Computed values

| Crystal | Symmetry | System | Method | Remark | Result | observed |
|---|---|---|---|---|---|---|
| W3S5Se | Cm | sheet, 1 layer | r2SCAN+D3(BJ) | - | energy of cleavage 0.45 J/m2 | - |
| VNiSi (1 1 0) surface | F-43m | 7.7 Å thin film | GGA-PBEsol | - | workfunction 4.88 eV | - |
| ordered In0.25Ga0.75Sb | P-43m | - | GGA-PBE | doubtful | max. Γ phonon freq. (computed cell) 168.0 cm-1 | - |
| FeCoNi2B4 | Pm | manganese dopant on an iron site (MnFe), site fraction 1/4 | GGA-PBE | - | N(E) within ~0.4 eV of E_F 0.410 states/eV per atom | - |
| Ge3Si3N8 | R-3m | - | MACE-MPA-0 (machine-learned potential) | - | E_f -0.44 eV/atom | - |
| SnSi3Ge4 | C2 | B substituting for Si (site 3 of 3), 1 in 12 | optB88-vdW | doubtful: it includes the strain energy of another functional's geometry | energy of substitution 0.83 eV | - |
| CoNiGe2 (0 1 0) surface | Pmc21 | 11.9 Å thin film | DFT-LDA | - | workfunction 4.44 eV | - |
| KLiTe | P4/nmm | arsenic dopant on a tellurium site (AsTe), -1% (001) epitaxial strain, dopant fraction 1/8 | GGA-PBE | - | energy of substitution 2.42 eV | - |
| In3Al2As2Sb3 | R3m | - | GGA-PBE | - | lowest Γ-point phonon frequency excluding acoustic modes (imaginary reported as negative) 27.15 cm-1 | - |
| VGe3 | Pm-3n | Al substituting for Ge, 1 in 24 | SevenNet-0 (machine-learned potential) | - | energy of substitution -0.60 eV | - |
| LaFe2Si2 | I4/mmm | (100) surface, 6.1 Å film | GGA-PBE | doubtful | workfunction 3.92 eV | - |
| TiMo3Al2C2 | P3m1 | phosphorus dopant on a carbon site (PC) (next to 3 Mo and 3 Ti), site fraction 1/8 | GGA-PBE | doubtful: it includes the strain energy of another functional's geometry | energy of substitution 1.53 eV | - |
| CoNi3Si8 | Pm-3m | neutral silicon vacancy (VSi), supercell size: 24 atoms | GGA-PBE | - | N(E) within ~0.4 eV of E_F 0.278 states/eV per atom | - |
| Co2ZrSi2 | I4/mmm | neutral Co-on-Si antisite, 25-atom cell | GGA-PBEsol | - | N(E) within ~0.4 eV of E_F 0.640 states/eV per atom | - |
| B2 TiRu (1 1 0) surface | Pm-3m | 6.5 Å thin film | GGA-PBEsol | - | workfunction 4.67 eV | - |
| MnO | R-3m | neutral O vacancy, 28-atom cell | r²SCAN | - | theoretical largest spacing between adjacent energy levels near the Fermi level 1.344 eV; theoretical highest occupied to lowest unoccupied eigenvalue gap 1.344 eV | undoped MnO (Fm-3m): band gap 4.1 eV (powder, O K-edge x-ray emission and absorption) |
| TlGaSSe | P3m1 | two-dimensional crystal, thickness of 2 layers | PBEsol+D3 | doubtful | conduction band minimum below the vacuum level 4.69 eV | - |
| GeCrTe3 | - | V substituting for Cr in a sheet, 16.7% V | GGA-PBE | - | vertical height h between the lowest and highest atoms 3.468 Å; average distance from the dopant site to its 6 nearest neighbors 2.804 Å; per-atom area change ΔA/A_0 0.447 % | - |
| InGa2P2As | Imm2 | (100) surface, 4.0 Å film | PBE+D4 | - | conduction band minimum below the vacuum level 3.68 eV | - |
| TaAsP (1 0 0) surface | C2/m | 4.0 Å thin film | GGA-PBEsol | - | workfunction 5.19 eV | - |
| CaCdS2O8 (0 1 0) surface | Amm2 | 3.5 Å thin film | GGA-PBEsol | - | ⟨d_NN⟩ 1.629 Å; slab thickness between the outermost nuclei 2.399 Å; smallest interatomic separation 1.475 Å | - |
| Pb3SSe2 | Immm | (010) surface, 6.0 Å film | r²SCAN | - | valence band maximum below the vacuum level 4.60 eV | - |
| sinoite (disilicon dinitride oxide) | - | neutral nitrogen vacancy (VN), supercell size: 30 atoms | GGA-PBE | - | average displacement of first-nearest-neighbor atoms away from the defect site -0.078 Å; maximum atomic displacement in the host lattice 0.291 Å | - |
| ordered Bi2Se2.5Te0.5 | C2/m | - | DFT-LDA | doubtful: the gap is so narrow that the bands may be crossed or inverted | theoretical energy gap 0.12 eV | - |
| cubic BaSnO3 | Pm-3m | - | vdW-DF2 | - | aggregate compressional wave velocity V_P 5.730 km/s; isotropic aggregate V_S 3.536 km/s; elastic Debye temperature θ_D 461.9 K | longitudinal speed of sound 6150 m/s (cubic perovskite), transverse speed of sound 3.82 km/s (polycrystal, 95% dense, 295 K, ultrasonic pulse-echo), Debye temperature 497 K (cubic, single crystal, calorimetric, undoped, flux-grown, specific heat) |
| CsKH2F4 | I422 | - | DFT-LDA | - | electron effective mass 0.51 m_e | - |
| Li2NbBiO6 (11-20) surface | R-3 | 5.2 Å thin film | BLYP | doubtful: it includes the strain energy of another functional's geometry | surface energy 0.63 J/m2 | - |
| LaY | P-6m2 | - | SevenNet-0 (machine-learned potential) | without LO-TO splitting | highest-frequency Γ mode without LO–TO splitting 79 cm-1 | - |
| BiSb3Te6 | Pm | two-dimensional crystal, 1-layer-thick film | DFT-LDA | - | valence band maximum below the vacuum level 5.23 eV | - |
| tetragonal germanium oxide | - | bismuth dopant on a germanium site (BiGe), site fraction 1/8 | GGA-PBEsol | doubtful | energy of substitution 4.20 eV | - |
| TiNbCu4 | Amm2 | (110) surface, 3.8 Å film | WC | - | workfunction 3.46 eV | - |
| CoFe (1 0 0) surface | Cmmm | 8.5 Å thin film | EAM (force field) | - | surface energy 2.00 J/m2 | - |